| Compound | Symmetry | Case | Functional | Remark | Result | experimental value |
|---|---|---|---|---|---|---|
| (11$\bar{2}$0) In$_{2}$CO surface | #156 | film thickness 3.7 Å | GGA-PBE | - | mean distance to the closest neighbouring atom 2.108 Å; slab thickness d between the centres of the outermost atoms 2.673 Å; minimum atomic pair distance r$_{min}$ 2.089 Å | - |
| Cs$_{2}$GeCl$_{6}$ | - | (111) surface slab, roughly 11 Å in thickness, outermost Cs sites occupied by Ag | GGA-PBE | - | EA 5.69 eV | - |
| altaite (PbTe) | - | (001) surface plane, film thickness 13.1 Å | r²SCAN+rVV10 | - | IP 4.84 eV | PbTe (Fm-3m): ionisation energy 5 eV (photoemission threshold) |
| In$_{2}$Ga$_{2}$As$_{3}$Sb | #38 | - | PET-OMAD-S (machine-learned potential) | - | G$_{H}$ 26.97 GPa; Hill-averaged Young's modulus 69.21 GPa; Poisson's ratio (Voigt–Reuss–Hill average) 0.283; empirically predicted hardness H$_{V}$ 4.073 GPa | - |
| Mo3ReS8 | Pmm2 | neutral S vacancy (site 1 of 4), 24-atom cell | r²SCAN+D3(BJ)-ATM | doubtful | DOS within ~0.4 eV of E$_{F}$ 0.307 states/eV per atom | - |
| NbTa | Cmmm | (100) surface, 9.8 Å film | PET-OMAD-S (machine-learned potential) | - | γ$_{surf}$ 2.56 J/m² | - |
| InAl$_{2}$N$_{3}$ | #156 | Ga on the Al site (site 1 of 4), on 1 of 12 sublattice sites | SevenNet-l3i5 (machine-learned potential) | - | substitution energy 1.75 eV | - |
| GeO$_{2}$ | #1 | - | r²SCAN+D3(BJ)-ATM | - | atomic volume 19.4 Å³ per atom | GeO2 (P42/mnm): volume 9.20 Å³/atom (diffraction) |
| NiSc | #123 | (001) biaxial strain, ε$_{∥}$ = +3% | GGA-PBEsol | - | DOS within ~0.4 eV of E$_{F}$ 0.717 states/eV per atom | - |
| Sn$_{2}$S$_{3}$Se | #8 | isolated sheet, 1L | r²SCAN+D3(BJ) | - | mean distance to the closest neighbouring atom 2.592 Å; thickness d from the bottommost to the topmost atom 3.075 Å; unit-cell parameter a 3.700 Å; b lattice parameter 6.399 Å | - |
| Hf$_{2}$CH | #166 | F on the C site, on 1 of 7 sublattice sites | GGA-PBEsol | - | substitution energy -0.31 eV | - |
| rock-salt AgCl | Fm-3m | (001) surface, 22.2 Å film | PBE0@PBE | - | EA 3.83 eV | AgCl (Fm-3m): electron affinity 3 eV |
| (11$\bar{2}$0) TiTaC$_{2}$ surface | #166 | film thickness 9.3 Å | GGA-PBE | doubtful: it includes the strain energy of another functional's geometry | γ$_{surf}$ 3.66 J/m² | - |
| Fe | - | (001) surface slab, with a thickness of about 14 Å | GGA-PBEsol | doubtful | vacuum work function 4.89 eV | - |
| Ba$_{2}$SrPbSn$_{4}$O$_{12}$ | #139 | - | SevenNet-l3i5 (machine-learned potential) | - | highest Γ-point phonon frequency of the simulation cell 731.5 1/cm | - |
| (111) LiGa$_{3}$ surface | #221 | film thickness 4.6 Å | SCAN | doubtful | DOS within ~0.2 eV of E$_{F}$ 0.351 states/eV per atom | - |
| face-centered cubic Pt | - | - | r²SCAN+SOC | - | DOS within ~0.2 eV of E$_{F}$ 1.568 states/eV per atom; mean carrier speed at the Fermi energy 4.091 10⁵ m/s | - |
| MoSSe | P3m1 | Sb substituting for Mo (site 1 of 4), 1 in 12 | PBE+D3(BJ) | - | substitution energy 4.73 eV | - |
| (11$\bar{2}$0) AlGaN$_{2}$ surface | #156 | film thickness 4.8 Å | GGA-PBE | - | EA 3.93 eV | - |
| (100) ZrTiO$_{4}$ surface | #119 | film thickness 3.9 Å | HSE03 | - | EA 3.06 eV | - |
| Ti3NiSi4 | Pm | - | GGA-PBE | - | unit-cell parameter a 4.967 Å; b lattice parameter 3.831 Å; cell parameter along the c axis 6.109 Å; interaxial angle β in the conventional cell 101.7 deg | - |
| SrF$_{2}$ | - | (111) surface slab, roughly 10 Å in thickness, outermost F sites occupied by Cl | HSE | - | IP 9.61 eV | - |
| Cu$_{2}$GaAlO$_{4}$ | #164 | Zn on the Al site, 1-in-4 doping, with -1.2% equibiaxial strain parallel to (0001) | GGA-PBEsol | - | calculated highest occupied to lowest unoccupied eigenvalue gap 0.000 eV | - |
| GdY2N3 | P-3m1 | - | GGA-PBEsol | - | highest spin magnetic moment among all atomic sites 6.787 Bohr magnetons | - |